AuInPd (space group F-43m) / HSE06 (remark: doubtful: the cell and its end members may not have kept one structure) / mixing energy relative to AuIn$_{2}$ and AuPd$_{2}$ in the Fm-3m structure -278.0 meV/atom
orthorhombic Zn$_{3}$Pt$_{6}$Mo$_{2}$Cr (space group Cmmm) / PBEsol (remark: not the ground state) / frequency of the lowest Γ-point optical mode (negative values denote imaginary frequencies) 87.46 1/cm
orthorhombic ordered Sn$_{0.25}$Si$_{0.75}$ (space group Pmma), uniaxial [001] strain of -3% / optB86b-vdW / theoretical VBM–CBM gap 0.0 eV
Cu2HgTe2 (space group Pmmn) / AM05 (remark: doubtful) / D(E) averaged from about 0.2 eV below to about 0.2 eV above E$_{F}$ 0.367 states/eV per atom
trigonal Al$_{2}$Au$_{2}$MgBa (space group P-3m1) / MACE-MPA-0 (machine-learned potential) / formation energy from the elements -0.6 eV/atom
tetragonal PdSc$_{2}$Mg$_{2}$ (space group I4/mmm) / HSE06 / cell volume per atom 21 Å³/atom
CsMg₂RbSb₂ (space group P4mm) / PBEsol / frequency of the lowest Γ-point optical mode (negative values denote imaginary frequencies) 56.51 1/cm
hcp Al (space group P63/mmc), -1.6% uniaxial strain along [0001] / r2SCAN / theoretical VBM–CBM gap 0.0 eV [measured: unstrained Al (Fm-3m): band gap = 0 eV (a metal, no gap)]
tetragonal GaIr$_{2}$Nb (space group I4/mmm) / vdW-DF (remark: doubtful: it includes the strain energy of another functional's geometry) / formation energy from the elements -0.5 eV/atom
orthorhombic Li$_{2}$CsSb (space group Pmmn) / PBEsol / formation energy from the elements -0.6 eV/atom
orthorhombic SbNbO$_{4}$ (space group Cmc2$_{1}$), (001) plane strained biaxially by +1.6%, remaining dimensions unchanged / HSE06 (remark: without LO-TO splitting) / highest-frequency Γ mode without LO–TO splitting 893 1/cm
tetragonal Fe$_{4}$Eu$_{3}$LaC$_{4}$ (space group I4mm) / r2SCAN / net spin moment 2.2 Bohr magnetons per atom
rhombohedral BiTlAg$_{2}$Cl$_{6}$ (space group R3) / vdW-DF3-opt1 / theoretical VBM–CBM gap 2.4 eV
orthorhombic ordered AlAs$_{0.75}$Sb$_{0.25}$ (space group Pmm2) / r2SCAN / theoretical E$_{g}$^dir 1.202 eV
rhombohedral Zn$_{3}$Pb$_{2}$Se$_{3}$Te$_{2}$ (space group R3m) / HSE06 / volumetric mass density 5.864 g/cm^3 / average nearest-neighbor distance 2.644 angstrom / a-axis lattice constant 4.217 angstrom / c lattice constant 60.83 angstrom / Pb-site bond length averaged over the 4 nearest neighbours 3.062 angstrom
orthorhombic Al$_{4}$Cu$_{2}$Ir (space group Cmmm) / r2SCAN / cell volume per atom 14 Å³/atom
antifluorite Li2Te (space group Fm-3m), -1% biaxial strain in the (001) plane / LC-ωPBE / cell volume per atom 22 Å³/atom [measured: unstrained Li2Te (Fm-3m): volume = 22.93 Å³/atom (diffraction)]
rhombohedral PbGe$_{2}$Si$_{2}$ (space group R3m), with the lattice vectors of SnGe$_{2}$Si$_{2}$ / PBEsol / frequency of the lowest Γ-point optical mode (negative values denote imaginary frequencies) 28.71 1/cm
monoclinic YIn$_{2}$Sc$_{2}$N$_{5}$ (space group C2/m) / r2SCAN / formation energy from the elements -1.2 eV/atom
SrBi2O4 (space group R-3m), +4.5% uniaxial strain along [11-20], other dimensions held / rVV10 / average nearest-neighbor distance 2.213 angstrom / shortest Sr nearest-neighbour distance 2.586 angstrom / longest Sr–X distance (X = first-shell neighbor) 2.627 angstrom
tetragonal ZnCa$_{4}$ (space group I4/mmm), with the lattice vectors of Sr$_{4}$Zn / PBEsol / average nearest-neighbor distance 3.586 angstrom / avg. 1NN shell distance (Ca site) 4.000 angstrom
LaYPtCu (space group Amm2), on the lattice of LaYPtPd / r²SCAN+SOC / D(E) averaged from about 0.2 eV below to about 0.2 eV above E$_{F}$ 0.740 states/eV per atom / mean Fermi velocity ⟨v$_{F}$⟩ 3.906 10⁵ m/s
Ba2Ca2InGa3Al4 (space group I4mm) / PET-OMat-S (machine-learned potential) (remark: without LO-TO splitting) / highest-frequency Γ mode without LO–TO splitting 252 1/cm
tetragonal Ag$_{2}$MgSiS$_{4}$ (space group I-4) / PBEsol (remark: without LO-TO splitting) / highest-frequency Γ mode without LO–TO splitting 488 1/cm
CdP2 (space group Pna21) / GW (G0W0@PBE) / theoretical E$_{g}$^dir 2.302 eV [measured: CdP2 (P43212): band gap = 2.02 eV (single crystal, 293 K)]
tetragonal HgCa$_{2}$P$_{2}$ (space group I4/mmm) / PET-OMat-S (machine-learned potential) / bulk modulus B 38 GPa
tetragonal ZnSr$_{3}$O$_{4}$ (space group I-42m) / HSE06 / theoretical E$_{g}$^dir 3.774 eV
NiSn (space group P63/mmc), +1.5% uniaxial strain along [0001], other dimensions held / HSEsol / theoretical VBM–CBM gap 0.0 eV
IrAu3 (space group Pm-3m) / MS2 / cell volume per atom 16 Å³/atom
rhombohedral SrBaS$_{2}$O$_{8}$ (space group R-3), at p = 5 GPa / PBEsol0+SOC / theoretical VBM–CBM gap 9.1 eV
hexagonal SnSc$_{4}$C$_{2}$Se (space group P-6m2) / MACE-MPA-0 (machine-learned potential) / cell volume per atom 17 Å³/atom
BeZnSe2 (space group P-4m2) / HSE06 (remark: doubtful: it includes the strain energy of another functional's geometry) / mixing energy relative to ZnSe and BeSe in the F-43m structure 32.29 meV/atom